Formula & Symmetry & Case & measured & Functional & Remark & Result \\
\hline
orthorhombic VYO₃ & - & - & ordered moment 1.72 μB (low-temperature perovskite phase (below 75 K), single crystal, for V, neutron diffraction magnetic refinement) & r2SCAN+rVV10 & - & largest spin moment on one atom 1.614 μB \\
Ga2S5 & I4/m & - & - & PET-MAD-S 1.6 (machine-learned potential) & - & formation energy -0.45 eV per atom \\
Hf3Ge2 & P4/mbm & Ir substituting for Ge, 1 in 12 & - & rev-vdW-DF2 & doubtful: it includes the strain energy of another functional's geometry & substitution energy 0.12 eV \\
tetragonal Ni₂TiSc & P4/mmm, No. 123 & - & - & MACE-MPA-0 (machine-learned potential) & - & lowest optical phonon at the zone centre (negative if imaginary) 117.5 cm⁻¹ \\
YB4 & P4/mbm & Mo substituting for Y, 1 in 8 & - & PBEsol & - & substitution energy 5.08 eV \\
tetragonal PtCo₂Ti & P4/mmm, No. 123 & neutral cobalt-on-platinum antisite (CoPt), 32-atom host supercell & - & LDA & - & density of states within about 0.4 eV of the Fermi level 1.172 states/eV per atom; net spin moment of the cell 0.003 μB; largest spin moment on one atom 0.000 μB \\
Cs8S2TeSe & C2/m & - & - & WC & - & electron effective mass 0.45 electron masses \\
trigonal AlAgS₂ & P3m1, No. 156 & molybdenum-on-silver substitution (MoAg), site fraction 1/9 & undoped AlAgS2 (I-42d): band gap 3.19 eV (single crystal, 300 K, thermoreflectance) & DD-r2SCANH & - & calculated widest gap near the Fermi level 1.890 eV; calculated gap between filled and empty levels 1.890 eV; net spin moment of the cell 5 μB; largest spin moment on one atom 3.193 μB \\
triclinic Fe₅Mn₂(100) surface & P1̄, No. 2 & 8.7 Å thick film & - & MEAM (force field) & - & surface energy 2.29 J/m² \\
hexagonal ordered HfAs₀.₅P₀.₅(112̄0) surface & P6₃/mmc, No. 194 & 5.5 Å thick film & - & LDA & doubtful: it includes the strain energy of another functional's geometry & surface energy 2.08 J/m² \\
monoclinic W₂NbS₃Te₃ & Cm, No. 8 & - & - & TASK & - & density of states within about 0.2 eV of the Fermi level 0.358 states/eV per atom \\
monoclinic BiMnCuSe₃ & P2₁/m, No. 11 & - & - & PBEsol & not the ground state & magnetic moment 0.81 μB per atom \\
monoclinic Cu₂BeGeS₄ & C2, No. 5 & - & - & HSE06 & - & median energy of the optical transitions 6.668 eV \\
monoclinic CuNiPdLa₂(010) surface & P2₁/m, No. 11 & 8.3 Å thick film & - & HSEsol & - & work function 2.86 eV \\
M'-TaYO₄ & P2/c, No. 13 & calcium-on-yttrium substitution (CaY), site fraction 1/4 & - & optB88-vdW & doubtful: the moment doesn't fit the electron count, so bands are partly filled on this k-mesh & net spin moment of the cell 0.721 μB; largest spin moment on one atom 0.045 μB \\
CeOsSi3 & I4mm & (100) surface, 8.3 Å film & - & HSE06 & doubtful: it includes the strain energy of another functional's geometry & surface energy 1.67 J/m² \\
monoclinic ordered Hf₀.₅Zr₀.₂₅Ti₀.₂₅S₂ & Pm, No. 6 & 2D form, 1-layer-thick film & - & vdW-DF2 & - & electron affinity 5.64 eV \\
tetragonal Al₉Mo₃Ti₄ & P4/mmm, No. 123 & neutral molybdenum vacancy (VMo) (site 2 of 2), 32-atom host supercell & - & vdW-DF-cx & - & density of states within about 0.4 eV of the Fermi level 0.667 states/eV per atom \\
Cs2LiFeCl6 & Fm-3m & - & - & PET-OMat-S (machine-learned potential) & not the ground state & formation energy -1.65 eV per atom \\
BaSr2Ca4 & P3m1 & neutral Sr-on-Ba antisite, 28-atom cell & - & PBEsol & - & density of states within about 0.4 eV of the Fermi level 1.420 states/eV per atom \\
tetragonal W₂V₅Ti & I4/mmm, No. 139 & hafnium-on-titanium substitution (Hf_Ti), site fraction 1/4 & - & SevenNet-0 (machine-learned potential) & - & substitution energy 0.80 eV \\
Mg2CdZnO4 & I-42m & (100) surface, 4.7 Å film & - & r2SCAN+D3(BJ)-ATM & - & ionization energy 6.07 eV \\
In2AlAs3 & C2221 & Si substituting for As (next to 2 Al and 2 In), 1 in 12 & - & rev-vdW-DF2 & - & substitution energy 1.62 eV \\
rhombohedral ordered Ge₃.₅Si₂.₅C & R3m, No. 160 & - & - & r2SCAN & - & density of states within about 0.4 eV of the Fermi level 0.073 states/eV per atom \\